{"formula": "copper beryllium carbide (CuBe₈C₄)", "sg": "Pm-3m, no. 221", "xc": "r2SCAN+rVV10", "average volume per atom [Å³/atom]": 7.3}
{"formula": "cesium indium selenide (CsInSe₂)", "sg": "C2/c, no. 15", "xc": "DFT (PBE)", "average volume per atom [Å³/atom]": 40.9}
{"formula": "Ca₂MnSF₄", "sg": "P6₃/mmc, no. 194", "xc": "r2SCAN+U", "average volume per atom [Å³/atom]": 15.6}
{"formula": "AgVO₃ (silver metavanadate)", "sg": "I-4m2, no. 119", "experiment": "AgVO3 (C2/c): volume = 14.08 Å³/atom (diffraction)", "xc": "DFT (PBE)", "average volume per atom [Å³/atom]": 21.0}
{"formula": "Pd-Al-Sn compound PdAlSn", "sg": "F-43m, no. 216", "xc": "DFT (r2SCAN)", "average volume per atom [Å³/atom]": 19.5}
{"formula": "Ca-Ag-Bi compound Ca₂AgBi", "sg": "Fm-3m, no. 225", "xc": "DFT (r2SCAN)", "average volume per atom [Å³/atom]": 27.8}
{"formula": "Mn-Ni-Zn compound Mn₂Ni₂Zn", "sg": "Imm2, no. 44", "xc": "DFT (r2SCAN)", "average volume per atom [Å³/atom]": 12.6}
{"formula": "sodium barium aluminum hydride (NaBaAlH₆)", "sg": "F-43m, no. 216", "xc": "DFT (r2SCAN)", "average volume per atom [Å³/atom]": 13.7}